Simulation summary

ordered Ga$_{0.75}$Al$_{0.25}$P (Pmm2), neutral vacant aluminum site, vs. pure elements, 32 atoms/cell by DFT-LDA (remark: doubtful: it includes the strain energy of another functional's geometry) => defect formation enthalpy ΔH$_{f}$ 5.0 eV
monoclinic KO$_{3}$Cl, selenium dopant on a chlorine site, on 1 of 8 sublattice sites by r2SCAN meta-GGA => total magnetic moment per cell 1 μ_B, largest atomic spin magnetic moment 0.200 μ_B
NbWMoC$_{3}$ (Amm2) by PET-OMat-S (machine-learned potential) => lowest optical phonon frequency at Γ (imaginary shown as negative) 147.9 cm-1
Cd2Zn4S3Te3 (Cm), neutral Te vacancy (site 1 of 3), 36-atom cell by r2SCAN meta-GGA => mean outward relaxation of the nearest neighbours around the defect -0.079 Å, maximum host-atom displacement 1.183 Å
AlCu (P4/mmm), neutral hydrogen at an interstitial site, supercell of 32 atoms by r²SCAN+rVV10 => mean density of states in a window of roughly ±0.4 eV centred on E$_{F}$ 0.278 states/eV per atom
ordered Sn$_{0.5}$Ge$_{1.5}$SiN$_{4}$ (Pm), neutral antisite tin on the silicon sublattice (site 2 of 2), vs. pure elements, 28 atoms/cell by PBE+D3(BJ) (remark: doubtful: it includes the strain energy of another functional's geometry) => defect formation enthalpy ΔH$_{f}$ 4.4 eV
TiNiGe(100) (Pnma), t$_{film}$ = 6.2 Å by PET-MAD-S 1.6 (machine-learned potential) => surface energy 2.3 J m-2
monoclinic gallium oxide(100), t$_{film}$ = 6.0 Å by PW91 => EA 4.8 eV; vs lab value: electron affinity = 4 eV (single crystal, (100) face, photoemission spectroscopy)